{"compound": "triclinic H3BOF4", "space_group": "P-1", "method": "HSE06+D3(BJ)", "calculated band gap [eV]": 10.11}
{"compound": "rhombohedral SrPbSe2", "space_group": "R-3m", "method": "PBEsol", "calculated band gap [eV]": 1.37}
{"compound": "rhombohedral Ba3Sc4O9", "space_group": "R-3", "method": "GW (G0W0@r2SCAN)", "calculated band gap [eV]": 5.06}
{"compound": "monoclinic In4N2PAs", "space_group": "Cm", "method": "LDA", "calculated band gap [eV]": 0.00}
{"compound": "trigonal ZrW2O8", "space_group": "P-3m1", "method": "r2SCAN+D3(BJ)", "calculated band gap [eV]": 4.03, "measured": "ZrW2O8 (P213): band gap 4.0 eV"}
{"compound": "orthorhombic Ba2SnOS3", "space_group": "Immm", "method": "PBEsol+U", "calculated band gap [eV]": 0.74}
{"compound": "hexagonal ScPt2In", "space_group": "P63/mmc", "method": "PBEsol", "calculated band gap [eV]": 0.00}
{"compound": "monoclinic Ni4CuAgAl6", "space_group": "C2/m", "system": "with the lattice vectors of Ti4CuAgAl6", "method": "r²SCAN", "calculated band gap [eV]": 0.00}
{"compound": "monoclinic HgZn3S4", "space_group": "Cm", "system": "at p = 1 GPa", "method": "HSE06", "calculated band gap [eV]": 2.28}
{"compound": "cubic Cs2KGaF6", "space_group": "Fm-3m", "system": "with the lattice vectors of Rb2KGaF6", "method": "DD-r2SCANH", "calculated band gap [eV]": 12.04}
{"compound": "orthorhombic InNbO4", "space_group": "Pnc2", "system": "(001) biaxial strain, ε = +1.2%", "method": "rMS-RPBEl", "calculated band gap [eV]": 3.41}
{"compound": "monoclinic La4TeSe3At4", "space_group": "Cm", "method": "HSE06+D3(BJ)", "calculated band gap [eV]": 2.71}
{"compound": "orthorhombic SrMgGaAl2", "space_group": "Imm2", "method": "r²SCAN", "calculated band gap [eV]": 0.00}
{"compound": "orthorhombic B3N2P", "space_group": "Imm2", "method": "HSE12s", "calculated band gap [eV]": 1.64}
{"compound": "cubic Cs2PdH6", "space_group": "Fm-3m", "method": "HSE03", "calculated band gap [eV]": 4.16}
{"compound": "ScGaN2", "space_group": "R-3m", "system": "+2.4% uniaxial strain along [11-20], other dimensions held", "method": "evGW0@r2SCAN", "calculated band gap [eV]": 2.72}
{"compound": "Al2BAs3", "space_group": "Imm2", "system": "+1% biaxial strain in the (100) plane, other dimensions held", "method": "PBEsol", "calculated band gap [eV]": 0.62}
{"compound": "tetragonal TiRu2Sb", "space_group": "P4/mmm", "method": "HSE06", "calculated band gap [eV]": 0.00}
{"compound": "Al4CS4", "space_group": "Cmc21", "method": "rMS-RPBEl", "calculated band gap [eV]": 2.99}
{"compound": "rhombohedral BaBiO3", "space_group": "R-3", "method": "r²SCAN", "calculated band gap [eV]": 0.37}
{"compound": "tetragonal W2Al", "space_group": "I4/mmm", "method": "LAK", "calculated band gap [eV]": 0.00}
{"compound": "Au2Ag2In3Sn5", "space_group": "Fmm2", "method": "WC", "calculated band gap [eV]": 0.00}
{"compound": "orthorhombic Na2ZnSiS2Se2", "space_group": "Fmm2", "system": "(010) biaxial strain, ε = +2.4%", "method": "SCAN0", "calculated band gap [eV]": 2.96}
{"compound": "trigonal GePb5C2", "space_group": "P3m1", "method": "HSE06", "calculated band gap [eV]": 0.00}